compound	space group	observed	functional	volume [Å³/atom]
D022 Al$_{3}$Ti	I4/mmm, no. 139	-	GGA-PBEsol	15.6
fluorite-type O$_{2}$Sn	-	O2Sn (P42/mnm): volume 11.92 Å³/atom (diffraction)	GGA-PBE	11.4